crystal & symmetry & system & theory & remark & result & experiment \\
\hline
GeSi4C4Sn & Cm & neutral C vacancy (site 2 of 4), 30-atom cell, from the pure elements & PBEsol & - & E$_{f}$ 2.9 eV & - \\
VMo3Co4Si4 & P-43m & - & AM05 & doubtful: it includes the strain energy of another functional's geometry & formation enthalpy -0.3 eV atom⁻¹ & - \\
SnPdAuAg & No. 31 & (100) surface, 4.7 Å film & PBEsol & - & mean nearest-neighbor separation 2.794 Å; distance between the top and bottom atomic planes of the slab 2.595 Å; shortest interatomic contact 2.770 Å & - \\
SnAlCu$_{6}$ & No. 25 & neutral Cu vacancy (site 2 of 4), 32-atom cell, from the pure elements & PBEsol & - & E$_{f}$ 0.8 eV & - \\
MoTaCN & No. 156 & - & PBE & - & lattice parameter a 2.948 Å; cell length c 11.49 Å & - \\
Zn$_{2}$CdSe$_{3}$ & No. 186 & (10$\bar{1}$0) surface, 10.6 Å film & PBEsol & - & valence band maximum below the vacuum level 5.6 eV & - \\
MoSSe & No. 156 & neutral Mo self-interstitial, 36-atom cell, from the pure elements & r²SCAN & doubtful: it includes the strain energy of another functional's geometry & E$_{f}$ 3.6 eV & - \\
Ni & - & - & PBE & - & near-Fermi-level density of states (DOS, window half-width ≈ 0.2 eV) 1.596 states/eV per atom; Fermi-surface average of v$_{F}$ 2.921 10⁵ m/s; electron spin polarization in an energy window around E$_{F}$ -79.60 %; maximum local spin moment 0.647 μB & ordered moment = 0.62 μB (for Ni, neutron scattering) \\